| Crystal | Space group | Method | Remark | Result | experimental value |
|---|---|---|---|---|---|
| Pb2FeTaO6 | P4/mmm | rMS-RPBEl | not the ground state | near-Fermi-level density of states (DOS, window half-width ≈ 0.2 eV) 0.134 states/eV per atom; degree of spin polarisation around EF -64.04 %; maximum atom-resolved spin moment 3.984 μ_B | Pb2FeTaO6 (alloy, R3m): ordered moment 3.08 μB (for Fe, 10 K, neutron powder diffraction) |
| Ta2MoOs | Fm-3m | AM05 | - | near-Fermi-level density of states (DOS, window half-width ≈ 0.2 eV) 0.266 states/eV per atom; average electron speed at the Fermi level 5.001 10⁵ m/s | - |